manganese(II) sulfide (R-3m), +0.8% uniaxial strain along [0001]
functional: DFT (PBE)
lattice constant a: 3.634 Å
lattice constant c: 8.891 Å
density: 4.263 g/cm³
mean distance to the nearest neighbour: 2.568 Å
shortest distance from Mn to its first shell of neighbours: 2.568 Å
longest distance from Mn to its first shell of neighbours: 2.568 Å
measured: unstrained MnS (alabandite, Fm-3m): density 4.05 g/cm³ (calculated from X-ray cell)

Sr3HfTiO7 (I4mm)
functional: DFT (PBEsol)
density: 6.085 g/cm³
mean distance to the nearest neighbour: 2.123 Å
lattice constant a: 4.006 Å
lattice constant c: 20.45 Å
mean distance from the Hf site to its 6 nearest neighbours: 2.030 Å

Ba8As4OH2 (I4/mmm)
functional: BLYP
calculated band gap: 0.65 eV

ScPb2TaO6 (Pmm2), +2% uniaxial strain along [001]
functional: GW (G0W0 from PBEsol)
calculated band gap: 3.47 eV

ordered Hg0.5Zn0.5S (P3m1), on the lattice of HgZnSe2
functional: mBJ
calculated smallest direct gap: 1.342 eV

1T-hafnium disulfide, -2% biaxial strain in the (0001) plane
functional: DFT-LDA
calculated smallest direct gap: 1.404 eV

Sr2FeVO6 (P4/mmm)
functional: DFT (PBEsol)
net moment: 0.30 μB/atom

ordered Ba0.5Sr0.5TiO3 (Pm), +1.2% biaxial strain in the (001) plane
functional: r2SCAN meta-GGA
mean electron mass: 0.78 m_e

LaBiAl2O6 (R3)
functional: DFT-LDA
volume: 10.6 Å³/atom

indium monotelluride (P-6m2), at 1.5 GPa
functional: PBE+D3(BJ)
calculated band gap: 0.32 eV
measured: InTe (tetragonal TlSe-type, I4/mcm) at ambient pressure: band gap 0.4 eV (77 K, scanning tunnelling spectroscopy)

TiPtSi (Pnma), +1.6% biaxial strain in the (001) plane
functional: DFT (PBE)
lattice constant a: 6.476 Å
lattice constant b: 3.878 Å
lattice constant c: 7.315 Å
density: 9.801 g/cm³
mean distance to the nearest neighbour: 2.485 Å
shortest distance from Ti to its first shell of neighbours: 2.648 Å
measured: TiPtSi (Pnma): a = 6.336, b = 3.802, c = 7.337 Å (powder XRD, on the paper's own axes)

ordered BaZr0.5Ti0.5O3 (P4/mmm), -3% biaxial strain in the (001) plane
functional: DFT (PBE)
hole mass (harmonic mean over directions): 1.133 m_e

TiW2NbO8 (Pmmm), +3% uniaxial strain along [010]
functional: r2SCAN meta-GGA
longest distance from W to its first shell of neighbours: 2.050 Å
mean transverse strain: -0.624 %

Ag2NiFeF7 (Imma)
functional: PBE+U
energy of formation: -2.06 eV/atom

ordered Mo0.5W0.5O2 (Cmmm)
functional: DFT-LDA
calculated band gap: 0.00 eV

Pb2SnTiO6 (P4mm)
functional: DFT (PBE)
energy of formation: -1.86 eV/atom

Ge2CO6 (C222)
functional: DFT (PBE)
volume: 13.4 Å³/atom

hexagonal sodium antimonide (P6_3/mmc), -2.4% biaxial strain in the (11-20) plane
functional: HSE06@PBE
calculated band gap: 1.15 eV
measured: unstrained Na3Sb (α, P63/mmc): band gap 1.1 eV

ordered Ga0.6Al0.4P (Cm), -1% uniaxial strain along [100]
functional: DFT-LDA
energy relative to the unstrained cell: 1.003 meV/atom
uniaxial stress, positive in tension: -1.553 GPa

TiTaAl4 (F222)
functional: DFT (PBE)
net moment: 0.07 μB/atom

Zn3S2Se (P3m1), +3.6% biaxial strain in the (0001) plane, other dimensions held
functional: DFT (PBEsol)
remark: doubtful
mean electronic relative permittivity: 6.678
long-wavelength refractive index (mean over directions): 2.584

bracewellite (HCrO2)
functional: DFT (PBE)
bulk modulus: 137 GPa
measured: HCrO2 (Pmn21): bulk modulus 191 GPa (300 K, synchrotron X-ray diffraction to 6.2 GPa)

GaAlSb2 (P3m1), +1.5% uniaxial strain along [1-100]
functional: DFT-LDA
lowest optical phonon at the zone centre (negative if imaginary): 39.67 cm⁻¹

CuAu-ordered Ga0.5Al0.5N (P-4m2), -2% biaxial strain in the (001) plane
functional: SCAN
energy relative to the unstrained cell: 9.292 meV/atom
mean in-plane stress, positive in tension: -5.982 GPa